Compound; Space group; System; Functional; Remark; Result; experimental value
Fe2CoPt3Ni2; Pmm2, orthorhombic; -; EAM (force field); -; softest optical mode frequency at q = 0 (negative if unstable) 87.45 cm-1; -
Ba3Ti2SnO9; Amm2, orthorhombic; +1.6% uniaxial strain along [001]; SevenNet-l3i5 (machine-learned potential); -; atomic volume 13.8 Å³ per atom; -
Zn2STe; P-4m2, tetragonal; -0.75% biaxial strain in the (110) plane; rev-vdW-DF2; -; "directional harmonic mean hole mass ⟨1/mh*⟩⁻¹ 0.204 m_0; E_strain 1.044 meV per atom; direction-averaged in-plane stress σip (positive for tension) -0.526 GPa"; -
CsPbBr2Cl; P4/mmm, tetragonal; +2% biaxial strain in the (110) plane; DFT-LDA; -; relative change in the (110) interplanar spacing -2.088 %; -
CoCl2; -; 2D sheet, +4% uniaxial strain along a shortest lattice vector; hybrid DFT (HSE06); -; magnetic moment per atom 1.00 μ_B/atom; -
Mo2SSe2Te; P3m1, trigonal; P3m1 order with 4% unlike pairs; PBE+D3(BJ); -; relative energy taking the P3m1 atomic ordering with 31% unlike-species pairs as zero -1.930 meV per atom; -
InAlPAs; P3m1, trigonal; +4.5% uniaxial strain along [11-20], other dimensions held; PET-MAD-S 1.6 (machine-learned potential); -; "E_strain 16.77 meV per atom; longitudinal stress in uniaxial tension (+) or compression (−) 4.789 GPa"; -
GeInSbTe4; -; 2D sheet, on the lattice of GeBiSbTe4; DFT (PBE); -; "⟨dNN⟩ 2.976 angstrom; out-of-plane distance between the outermost atoms 10.53 angstrom; average nearest-neighbor distance at the 6-coordinate In site 3.054 angstrom"; -
chalcopyrite MgSiP2; -; -; DFT (PBE); -; "softest optical mode frequency at q = 0 (negative if unstable) 122.3 cm-1; ⟨ε∞⟩ 8.590; direction-averaged n(0) 2.931"; electronic permittivity = 7.622 (single crystal, along c, ellipsometry)
Hf2WVO8; Cmmm, orthorhombic; -; DFT (PBEsol); -; atomic volume 11.7 Å³ per atom; -
LiO4I; I41/a; -; PBEsol+D3; doubtful: the cell is unstable against strain in DFT; bulk elastic modulus 48 GPa; -
Li2CoOF2; P4/nmm, tetragonal; -; PBE+U; -; largest atomic spin magnetic moment 2.730 μB; -
8H-SiC; P63mc, hexagonal; +1.6% uniaxial strain along [1-100]; Tersoff (force field); -; atomic volume 10.2 Å³ per atom; unstrained SiC (8-layer polytype, P63mc): volume = 10.34 Å³/atom (diffraction)
SrAg4AsSb; R3m, rhombohedral; -2.4% uniaxial strain along [0001]; DFT (PBEsol); -; average lateral strain 0.479 %; -
SbNbC2; P63mc; at 1 GPa; PET-OMAD-S+D3(BJ) (machine-learned potential); -; atomic volume 16.6 Å³ per atom; -
KYSn2O6; Amm2, orthorhombic; -; DFT (PBEsol); -; conduction-band effective mass 0.22 m_0; -
TaWS3Se; P3m1, trigonal; +1% biaxial strain in the (0001) plane; PBE+D3(BJ); -; atomic volume 19.0 Å³ per atom; -
In2AlSbAs2; P3m1, trigonal; -1.6% biaxial strain in the (0001) plane; PBE+SOC; -; calculated bandgap energy 0.00 eV; -
rock-salt AgCl; Fm-3m; +0.75% uniaxial strain along [110]; rSCAN; -; calculated direct gap Eg,dir 3.648 eV; unstrained AgCl (Fm-3m): smallest direct gap = 5.15 eV
IrCo2Al; P4/mmm, tetragonal; -; DFT-LDA; -; magnetic moment per atom 0.53 μ_B/atom; -
HfVO4; P-421m, tetragonal; spins ferromagnetic; DFT (PBEsol); -; atomic volume 11.0 Å³ per atom; -
ZrTiNb2N4; C2/m, monoclinic; +1% uniaxial strain along [100]; DFT (PBE); -; "longest Ti bond length in the first coordination shell 2.228 angstrom; average lateral strain -0.305 %"; -
LiCrOS; P3m1, trigonal; -; DFT (PBEsol); not the ground state; atomic volume 11.9 Å³ per atom; -
LiAg2Al; P4/mmm, tetragonal; +0.5% biaxial strain in the (001) plane; DFT (PBE); -; "cell length a 3.230 angstrom; c lattice constant 6.172 angstrom; calculated density 6.438 g/cc; ⟨dNN⟩ 2.753 angstrom; shortest Li–X distance (X in the first shell) 2.749 angstrom; longest Li bond length in the first coordination shell 2.749 angstrom"; -